Simulation summary

Q: What does RPBE give for Ru3PtNi3Ge4 (space group P3m1) (-2.25% biaxial strain in the (0001) plane, other dimensions held)?
A: The calculated VBM–CBM gap is 0.00 eV.

Task: estimate the DFT-PBE result for Ba2BiTaO6 (space group P4/mmm) (on the lattice of Sr2BiTaO6).
Answer: mean nearest-neighbour distance 2.250 Å and mean distance between the barium site and the 12 closest atoms 3.028 Å

Q: What does vdW-DF-cx give for PtWSe2Te2 (space group Pm)?
A: The volume per atom is 23.7 A^3/atom.

Task: estimate the HSEsol result for GaScO3 (space group R3c) (on the lattice of GaAlO3).
Answer: calculated VBM–CBM gap 7.31 eV

Q: What does PET-MAD-S 1.6 (machine-learned potential) give for ZrTi2N3 (space group I4/mmm) (remark: without LO-TO splitting)?
A: The top zone-centre optical mode is 565 cm-1.

Task: estimate the SevenNet-l3i5 (machine-learned potential) result for NaS (space group F-43m).
Answer: volume per atom 32.9 A^3/atom
As measured, NaS (R-3m) has a volume of 26.23 Å³/atom (diffraction).

Task: estimate the SCAN result for MgIn3 (space group Pm-3m).
Answer: N(E) within ~0.2 eV of EF 0.335 states/eV per atom and average electron speed at the Fermi level 13.90 10⁵ m/s

Task: estimate the revPBE+D3(BJ) result for InAlS3 (space group Cm) (remark: doubtful: it includes the strain energy of another functional's geometry).
Answer: formation enthalpy -0.91 eV/atom